{"compound": "half-Heusler BiPdGd", "method": "HSEsol", "formation energy per atom [eV/atom]": -1.16}
{"compound": "hexagonal CrSi₂", "experiment": "formation enthalpy = -77.4 kJ/mol (298.15 K)", "method": "HSE06+D3", "formation energy per atom [eV/atom]": -0.29}
{"compound": "α-Ta₂C", "space_group": "P3̄m1", "experiment": "formation enthalpy = -203 kJ/mol, or -0.7013 eV/atom (298 K)", "method": "PBE", "formation energy per atom [eV/atom]": -0.62}
{"compound": "1T-VSe₂", "method": "PBE", "formation energy per atom [eV/atom]": -0.70}
{"compound": "hexagonal CuS", "experiment": "formation enthalpy = -53 kJ/mol (hexagonal)", "method": "LDA", "formation energy per atom [eV/atom]": -0.26}
{"compound": "LiH", "space_group": "Fm-3m", "experiment": "formation enthalpy = -89.3 kJ/mol, or -0.463 eV/atom (rock-salt, 298 K)", "method": "MS2", "formation energy per atom [eV/atom]": -0.52}
{"compound": "TaTl₃S₄", "space_group": "I4̄3m", "method": "HSE06, corrected for spin-orbit coupling", "formation energy per atom [eV/atom]": -0.69}
{"compound": "wurtzite-derived Zn₂PN₃", "method": "HSE06+D3", "formation energy per atom [eV/atom]": -0.55}
{"compound": "MgTe2O5", "space_group": "Pbcn", "method": "RPBE", "formation energy per atom [eV/atom]": -1.33}
{"compound": "rutile OsO₂", "experiment": "formation enthalpy = -295.8 kJ/mol (298.15 K, solid-electrolyte emf with DSC heat capacity)", "method": "HSEsol", "formation energy per atom [eV/atom]": -0.97}
{"compound": "ZnCo2O4", "space_group": "Fd-3m", "method": "HSEsol", "formation energy per atom [eV/atom]": -1.55}
{"compound": "HgSb₄S₈", "space_group": "C2/c", "method": "HSE06, corrected for spin-orbit coupling", "formation energy per atom [eV/atom]": -0.24}
{"compound": "Dy4GaSbS9", "space_group": "Aea2", "method": "HSEsol", "formation energy per atom [eV/atom]": -1.78}
{"compound": "Bi₂Mg₂Ca", "space_group": "P3̄m1", "method": "PBE", "formation energy per atom [eV/atom]": -0.55}
{"compound": "monoclinic GeP", "experiment": "formation enthalpy = -21 kJ/mol (298.15 K)", "method": "HSE06", "remark": "it relaxed far from the starting structure", "formation energy per atom [eV/atom]": -0.03}
{"compound": "UB₄", "space_group": "P4/mbm", "experiment": "formation enthalpy = -245.7 kJ/mol (298 K)", "method": "HSEsol", "formation energy per atom [eV/atom]": -0.62}